Calculated properties

We ran rVV10 on In2Al2Te3S3 in Cm and found that its volume is 29 Å³ per atom.

When MnGe4 in Im-3m is calculated with DFT (PBEsol), the net moment is 0.5 μB per atom.

We ran DFT (PBEsol) on SrRhO6I in P312 and found that its hole mass (harmonic mean over directions) is 2.673 m_e, its shear modulus (Hill average) is 45.87 GPa, its Young's modulus (Hill average) is 119.7 GPa, its elastic constant C11 is 216.4 GPa and its elastic constant C12 is 111.5 GPa.

When TaWCoRu5 in Immm is calculated with OFR2, the energy of formation is -0.1 eV per atom.

We ran MACE-MPA-0 (machine-learned potential) on Y2Cu3In in Cm and found that its bulk modulus is 70 GPa.

We ran MACE-MPA-0 (machine-learned potential) on Cd2MnTe3 in P63mc (remark: not the ground state) and found that its volume is 36 Å³ per atom.

When RhPt2Zn in P4/mmm is calculated with SCAN, the density of states within about 0.2 eV of the Fermi level is 0.699 states/eV per atom and the mean Fermi velocity is 4.801 10⁵ m/s.

When K3NaN4Cl2 in Cm is calculated with DFT (PBEsol), the volume is 21 Å³ per atom.

When In5N2P2As in R3m (+2.4% biaxial strain in the (0001) plane, other dimensions held) is calculated with r²SCAN+SOC, the density of states within about 0.2 eV of the Fermi level is 0.070 states/eV per atom.

We ran rev-vdW-DF2 on SrGaN in P4/nmm (uniaxial strain ε = -1% along [100]) and found that its volume is 19 Å³ per atom.

We ran DFT (PBEsol) on In5As4Sb in I-4m2 and found that its lowest optical phonon at the zone centre (negative if imaginary) is 34.75 cm⁻¹, its mean lattice thermal conductivity at 300 K is 10.13 W/(m K), its lattice thermal conductivity across the c axis at 300 K is 11.39 W/(m K) and its mean lattice thermal conductivity at 300 K with a single isotope of each element is 10.15 W/(m K).

We ran vdW-DF3-opt1 on RbBrF2 in R-3m (-2.25% (0001) biaxial strain) (remark: without LO-TO splitting) and found that its top optical phonon is 453 cm⁻¹.

We ran DFT (PBEsol) on MgLu2Ag in Fm-3m and found that its volume is 23 Å³ per atom.

When post-perovskite magnesium metagermanate in Cmcm (+2% (010) biaxial strain) is calculated with DFT (PBEsol), the lowest optical phonon at the zone centre (negative if imaginary) is 104.4 cm⁻¹, the mean electronic relative permittivity is 4.141 and the long-wavelength refractive index (mean over directions) is 2.035. Experiment gives unstrained MgGeO3 (phase not stated) a refractive index of 1.741 (at 589 nm, least principal value).

When LuCuSSe in P3m1 is calculated with DFT (PBEsol), the theoretical smallest direct gap is 1.487 eV.

When Li2ZnGeSe4 in I-42m is calculated with PET-OMat-S (machine-learned potential), the volume is 24 Å³ per atom. Measurements on Li2ZnGeSe4 (Pc) find a volume of 23.15 Å³/atom (296 K, diffraction).

We ran DFT (PBEsol) on VAl in Pmma and found that its energy of formation is -0.2 eV per atom.

When PtNi3O6 in R3 (+1% (0001) biaxial strain) is calculated with DFT (PBEsol) (remark: without LO-TO splitting), the top optical phonon is 595 cm⁻¹.

We ran HISS on strontium zincate in Cmcm and found that its volume is 14 Å³ per atom. In experiments on SrZnO2 (Pnma), the volume is 13.90 Å³/atom (diffraction).

When lanthanum pyrosilicate in C2/m is calculated with r²SCAN+D3(BJ)-ATM (remark: doubtful), the hole mass (harmonic mean over directions) is 2.309 m_e.

When ScRhPtIn in I-4m2 is calculated with r2SCAN meta-GGA, the resistivity at 300 K is 9 μΩ cm.

We ran CAM-B3LYP on AlB3N4 in P-43m (+1.5% uniaxial strain along [111]) and found that its theoretical smallest direct gap is 8.312 eV.

When ZnSiN2 in R3m is calculated with RPA@r²SCAN, the energy of formation is -0.6 eV per atom.

When Ti3ReCo2 in P4/mmm is calculated with r²SCAN+rVV10, the density of states within about 0.2 eV of the Fermi level is 0.682 states/eV per atom.

We ran HSE06 hybrid DFT on La2NiPtBi2 in P-4m2 and found that its theoretical band gap is 0.4 eV.

We ran revPBE0+SOC on Cs2SnF6 in P-3m1 and found that its theoretical smallest direct gap is 8.714 eV.

When Mg2GeZnO4 in Pmm2 is calculated with HSE06 hybrid DFT, the theoretical band gap is 2.3 eV.

We ran r2SCAN meta-GGA on copper indium ditelluride in I-42d (uniaxial strain ε = -2% along [100]) and found that its energy relative to the unstrained cell is 1.387 meV/atom and its uniaxial stress, positive in tension is -0.718 GPa.

We ran PET-OMat-S (machine-learned potential) on Ca6Mg2Cu3Ag in I4mm and found that its bulk modulus is 30 GPa.

When ScIn2AlN4 in R3m (-1% biaxial strain in the (0001) plane) is calculated with HSE06 hybrid DFT, the theoretical smallest direct gap is 2.890 eV.

We ran optB88-vdW on LaPdCuZn in R3m (-3.6% biaxial strain in the (11-20) plane) (remark: doubtful) and found that its energy relative to the unstrained cell is 20.49 meV/atom.

We ran r²SCAN+D3(BJ) on HgTlF6 in P-1 and found that its energy of formation is -1.6 eV per atom.